Simulation summary

At the GFN1-xTB (tight binding) level, Cl substituting for S in Nb5S4 in I4/m (1 in 12) shows a mean density of states in a window of roughly ±0.4 eV centred on EF of 1.397 states/eV per atom.

According to HSE, Va_Ru^× in orthorhombic NbRuRhPt in Pmmm, No. 47 (cell size N_atoms = 32) has a mean density of states in a window of roughly ±0.4 eV centred on EF of 0.386 states/eV per atom.

According to HSE, H_i^× in orthorhombic Fe3Co7Pd2 in Pmmm, No. 47 (cell size N_atoms = 36) (remark: doubtful: the cells may be in different spin or electronic states, so their differences needn't come from the stated change) has a mean density of states in a window of roughly ±0.4 eV centred on EF of 0.349 states/eV per atom, a spin polarisation near the Fermi level of -41.44 % and a net magnetic moment of the simulation cell (spin only) of 71.44 μ_B.

According to GGA-PBEsol, orthorhombic ordered AgTe0.5S0.5 in Cmc2_1, No. 36 has a lowest optical phonon frequency at Γ (imaginary shown as negative) of 27.96 cm-1.

According to GGA-PBEsol, the (10-11) surface of Ru4Rh in P-3m1 (9.3 Å film) has a mean density of states in a window of roughly ±0.2 eV centred on EF of 1.287 states/eV per atom.

According to HSE, the (100) tetragonal KAg2PSe4 surface in I-42m, No. 121 (t_film = 13.7 Å) has an average nearest-neighbour interatomic distance of 2.461 Å, a z_max − z_min of the slab's atomic positions of 13.22 Å and a closest atom–atom distance of 2.195 Å.

According to r²SCAN, Pb substituting for Ag in AgNi2AsO6 in R3 (1 in 4) has a net magnetic moment of the simulation cell (spin only) of 11 μ_B and a largest on-site spin moment of 1.618 μ_B.

According to PET-MAD-S 1.6 (machine-learned potential), P_S in trigonal Pb2SnSTe2 in P-3m1, No. 164 (1 in every 4 substituted) has a substitution energy E_sub of 1.41 eV.

At the r2SCAN+D3(BJ) level, the (11-20) trigonal CaGeSeO6 surface in P312, No. 149 (t_film = 4.9 Å) shows a calculated band gap of 3.21 eV.

According to GGA-PBEsol, Ba_Nb in Nb (with 3.12% barium) has a mean density of states in a window of roughly ±0.4 eV centred on EF of 1.346 states/eV per atom.

According to GGA-PBEsol, a neutral P vacancy (site 4 of 5) in Ga5AlP5Sb in Pmm2 (24-atom cell, from the pure elements) has a defect formation enthalpy ΔHf of 2.50 eV.

According to r2SCAN+SOC, Si_C^× in hexagonal Nb4C2SiSn in P-6m2, No. 187 (pure-element reservoirs, 32-atom supercell) has a defect formation enthalpy ΔHf of 2.54 eV.

At the LDA level, double perovskite Ca2ScSbO6 (remark: doubtful: it includes the strain energy of another functional's geometry) shows a formation enthalpy of -3.08 eV/atom.

According to r²SCAN, the (10-11) rhombohedral WPd4 surface in R-3m, No. 166 (t_film = 9.5 Å) has a surface formation energy of 1.99 J m⁻².

According to r²SCAN, Ni_As^× in orthorhombic NiSbAs in Pmn2_1, No. 31 (pure-element reservoirs, 24-atom supercell) has a defect formation enthalpy ΔHf of 1.66 eV.

At the HISS level, Ge_Sc^× in tetragonal ScNbGe in I4/mmm, No. 139 (cell size N_atoms = 30) shows a mean density of states in a window of roughly ±0.4 eV centred on EF of 0.500 states/eV per atom.

According to r²SCAN, trigonal ordered CdTe0.5Se0.5 in P3m1, No. 156 has a lattice parameter a of 4.488 Å, a cell length c of 7.344 Å, a crystallographic density Dx of 5.591 g/cm³, an average nearest-neighbour interatomic distance of 2.706 Å and an average distance from Te to its 4 nearest neighbors of 2.810 Å.

According to HSE, H_O (4-fold site) in M-GdNbO4 (with 12.5% hydrogen) has a calculated largest gap near EF of 3.144 eV, a calculated energy gap between occupied and unoccupied states of 1.721 eV, a net magnetic moment of the simulation cell (spin only) of 13 μ_B and a largest on-site spin moment of 6.924 μ_B. Experimentally, GdNbO4 (C2/c) has an optical gap of 4.93 eV (from a fit that allows for excitons, at an unstated temperature, by diffuse reflectance, on a powder).

According to r²SCAN, the (10-11) rhombohedral Pd2NiSn4 surface in R-3m, No. 166 (t_film = 10.8 Å) has a mean density of states in a window of roughly ±0.2 eV centred on EF of 0.464 states/eV per atom.

According to BEEF-vdW, the (010) surface of Rb2CaSn2Se4 in C2/m (4.2 Å film) has an ionization potential of 4.75 eV.

According to HSE, the (11-20) trigonal Li2BaSrSb2 surface in P-3m1, No. 164 (t_film = 12.1 Å) has a surface formation energy of 0.61 J m⁻².

At the r2SCAN+rVV10 level, C_B in cubic CaB12Sn in Fm-3m, No. 225 (1 in every 48 substituted) shows a calculated energy gap between occupied and unoccupied states of 0.000 eV.

At the vdW-DF3-opt2 level, the (10-10) hexagonal Pd6Cu2Ge surface in P-62m, No. 189 (t_film = 18.8 Å) shows a vacuum work function of 5.12 eV.

At the GGA-PBEsol level, trigonal Au2Ag7 in P-31m, No. 162 shows a formation enthalpy of -0.03 eV/atom.

According to HISS, the (100) surface of Mg2ZrRh in I4/mmm (4.3 Å film) has a calculated band gap of 0.00 eV.

According to HSE, the (100) tetragonal YNi2Zn4 surface in I4/mmm, No. 139 (t_film = 9.5 Å) has a calculated band gap of 0.00 eV.

According to HSE, tetragonal Sc2InAlN4 in P4mm, No. 99 has a calculated largest gap near EF of 1.254 eV and a calculated energy gap between occupied and unoccupied states of 1.254 eV.

At the r2SCAN+SOC level, the (100) monoclinic Pd4Au2Cu5 surface in C2/m, No. 12 (t_film = 12.8 Å) (remark: doubtful) shows a mean density of states in a window of roughly ±0.2 eV centred on EF of 0.359 states/eV per atom.

According to r²SCAN, Sn_As (site 1 of 2) in tetragonal SrLaAs2O8 in I-4, No. 82 (1 in every 4 substituted) has a substitution energy E_sub of 2.62 eV.

At the GGA-PBEsol level, the (101) surface of Y3Ni2Zn in P4/mmm (12.9 Å film) shows a mean density of states in a window of roughly ±0.2 eV centred on EF of 0.739 states/eV per atom.

At the r2SCAN+D3(BJ)-ATM level, tetragonal AgCu2I4 in P-42m, No. 111 shows a mean density of states in a window of roughly ±0.4 eV centred on EF of 0.751 states/eV per atom.

According to HSE, AlPTe2Se2 in P1 has a bulk modulus B0 of 17 GPa.